With r2SCAN+D3(BJ), we obtain for NaO₄TiW [P3m1, No. 156] a formation energy of -2.29 eV/atom.
Calculations on a (0001) slab of low quartz (O₂Si) (7.4 Å thick) with DFT-LDA yield a calculated smallest direct gap of 3.608 eV. Measurements on bulk O2Si (P42/mnm) find an optical gap of 8.75 eV (single crystal, 290 K, optical absorption threshold).
With DFT (PBEsol), we obtain for a (001) slab of rock-salt CTi [Fm3̄m, No. 225] (17.2 Å thick) a mean distance to the nearest neighbour of 2.115 Å, a distance between the film's outermost nuclei of 15.10 Å and a shortest distance between two atoms of 2.061 Å.
With DFT (PBEsol), we obtain for Mg2AgAu [Fm-3m] a volume of 17.4 Å³/atom.
With DFT (PBE), we obtain for the (110) surface of Cr3Si [Fm-3m] (6.0 Å film) (remark: doubtful) a calculated band gap of 0.00 eV. Experimentally, bulk Cr3Si (A15, Pm-3n) has a band gap of 0 eV (metallic, no gap).
With DFT (PBEsol), we obtain for a (112̄0) slab of CuTi [P6̄m2, No. 187] (5.4 Å thick) a calculated band gap of 0.00 eV.
Calculations on Al₆As₂P₃Sb [Pm, No. 6] with r2SCAN meta-GGA yield a mean distance from As to its 4 nearest neighbours of 2.465 Å and a mean distance from Sb to its 4 nearest neighbours of 2.592 Å.
With r2SCAN meta-GGA, we obtain for neutral H in an interstitial position in AlSc [R3̄m, No. 166] (32-atom supercell at +4.5% equibiaxial strain parallel to (111), Sc-rich growth conditions) a formation energy of 0.10 eV.
Calculations on a (001) slab of Si₂Zr [Cmcm, No. 63] (9.1 Å thick) with PBE+rVV10L yield a density of states within about 0.2 eV of the Fermi level of 0.325 states/eV per atom.
Calculations on a (100) slab of ordered Cd₀.₈Zn₀.₂S₀.₆Se₀.₄ [Imm2, No. 44] (6.2 Å thick) with r2SCAN meta-GGA yield an electron affinity of 3.86 eV.
Calculations on the (100) surface of KLaHf2O6 [Imm2] (11.7 Å film) with DFT (PBE) yield an electron affinity of 2.16 eV.
With MACE-MPA-0 (machine-learned potential), we obtain for Ru2PtAg [P3m1] a bulk modulus of 215 GPa.
With r2SCAN meta-GGA, we obtain for Ge substituting for Sb in pyrite-type AuSb₂ (1 out of 16) a density of states within about 0.4 eV of the Fermi level of 0.403 states/eV per atom.
Calculations on a neutral missing Cl atom (site 2 of 2) in Cl₃Cs₂F₃Pt [Fmm2, No. 42] (simulation box of 36 atoms) with r2SCAN meta-GGA yield a net spin moment of the cell of 1 μB and a largest spin moment on one atom of 0.407 μB.
With DFT (PBEsol), we obtain for Sn substituting for Bi in a sheet of BiSbSTe2 (1 in 4) (remark: doubtful: the moment doesn't fit the electron count, so bands are partly filled on this k-mesh) a net spin moment of the cell of 0.532 μB and a largest spin moment on one atom of 0.094 μB.
Calculations on a (110) slab of F₄Pt [Fdd2, No. 43] (10.1 Å thick) with AM05 (remark: doubtful: it includes the strain energy of another functional's geometry) yield a surface energy of 0.70 J/m2.